Calculated properties

Ga₂S₂Te [I4₁md], +1.6% (001) biaxial strain by PET-OMat-S+D3(BJ) (machine-learned potential) => volume 25.6 Å³ per atom
Cs₂FI [R-3m] by MACE-MPA-0 (machine-learned potential) => volume 41.0 Å³ per atom
Al₃C₄Nb [Cmmm] by r2SCAN => density 4.572 g/cm³, mean distance to the nearest neighbour 2.145 Å, lattice constant a 6.063 Å, lattice constant b 8.605 Å, lattice constant c 3.089 Å, mean distance from the Al site to its 6 nearest neighbours 2.154 Å
magnesium monoxide, (001) biaxial strain, ε∥ = +2.4%, ε⊥ = 0 by PBE => theoretical smallest direct gap 4.034 eV [measured: unstrained MgO (Fm-3m): band gap 7.8 eV (direct)]
potassium tetrafluoroargentate(II) [I4/mmm], -0.75% (110) biaxial strain by PBEsol => volume 17.4 Å³ per atom [measured: unstrained K2AgF4 (Cmce): volume 17.95 Å³/atom (200 K, diffraction)]
Cl₃Cs₂I₃Tl₂ [R3m], +0.5% (0001) biaxial strain by PBEsol => strain normal to the (0001) plane -0.635 %
KLaO₆Ti₂ [Amm2] by SevenNet-l3i5 (machine-learned potential) => volume 12.3 Å³ per atom
pyrite-type PtSb2 [Pa-3] by MACE-MPA-0 (machine-learned potential) => bulk modulus 93 GPa
B₂In₂Mo [Imm2] by PBEsol => theoretical band gap 0.00 eV
In2GaAlN4 [P-4m2] by B3PW91 => theoretical smallest direct gap 2.095 eV
lithium metagermanate [Cmc2₁], -0.5% (010) biaxial strain by PBE => longest distance from O to its first shell of neighbours 1.961 Å, strain normal to the (010) plane 0.357 %
CoCu [P-6m2], +2% uniaxial strain along [11-20] by WC => density of states within about 0.2 eV of the Fermi level 1.037 states/eV per atom, mean Fermi velocity 3.066 10⁵ m/s, spin polarisation near the Fermi level -65.59 %, largest spin moment on one atom 1.579 μB